Calculated properties

Within r²SCAN, LaIrPt2Si (P4mm) is found to have a volume of 18.5 A^3/atom.
Within r²SCAN, Gd3Mg2AlSi2O12 (I4_1/acd) is found to have a volume of 11.4 A^3/atom.
Na3CaFe2(PO4)3 (P-1) was studied in r²SCAN+U, where its volume equals 11.6 A^3/atom.
Within r²SCAN, FeIr7 (Fm-3m) is found to have a volume of 14.1 A^3/atom.
Within HSE06+D3, Nb2S3 (R-3m) is found to have a volume of 16.7 A^3/atom.
Within r²SCAN+rVV10, CuAlTe2 (P-4m2) is found to have a volume of 27.0 A^3/atom.
Within HSE06, TiO2-II is found to have a volume of 10.1 A^3/atom. Measurements on TiO2 (P42/mnm) find a volume of 10.41 Å³/atom (diffraction).
TlDySe2 (R-3m) was studied in r²SCAN+rVV10, where its volume equals 28.5 A^3/atom.
Within r²SCAN, Ta5W8Cu (P4/mmm) is found to have a volume of 16.3 A^3/atom.
Fe2CoRh (Fm-3m) was studied in r²SCAN, where its volume equals 12.5 A^3/atom.
Within PBEsol, VIrB (Pnma) is found to have a volume of 11.1 A^3/atom.
Within r²SCAN+rVV10, MnAlSi (P4/nmm) is found to have a volume of 11.9 A^3/atom.
Within r²SCAN+rVV10, InAs (Pa-3) is found to have a volume of 25.7 A^3/atom. In experiments on InAs (F-43m), the volume is 27.79 Å³/atom (diffraction).
Nb2CAs MAX phase (P6_3/mmc) was studied in r²SCAN, where its volume equals 14.4 A^3/atom.
Zr8Tc (P-1) (no spin) was studied in r²SCAN, where its volume equals 22.1 A^3/atom.
Within HSE06+D3, AgMg2AlTe4 (Pmn2_1) is found to have a volume of 30.7 A^3/atom.
K2SnCl2F2 (Pnma) was studied in r²SCAN+rVV10, where its volume equals 23.9 A^3/atom.
Within r²SCAN, BaLa4Si3O13 (P2_1/m) is found to have a volume of 14.6 A^3/atom.
Within r²SCAN, NiO2 (R-3m) is found to have a volume of 10.3 A^3/atom.
Li4CaGe4 (Cmmm) (no spin) was studied in r²SCAN, where its volume equals 19.1 A^3/atom.
Within r²SCAN+rVV10, chalcopyrite BeCN2 (I-42d) is found to have a volume of 6.1 A^3/atom.
Within r²SCAN+rVV10, ZnIn2Ga2As4Te (P1) is found to have a volume of 25.8 A^3/atom.
Within r²SCAN, TaMoB2 (Amm2) is found to have a volume of 10.8 A^3/atom.
Within PBEsol, Hf2ReB2 (P4/mbm) is found to have a volume of 12.7 A^3/atom.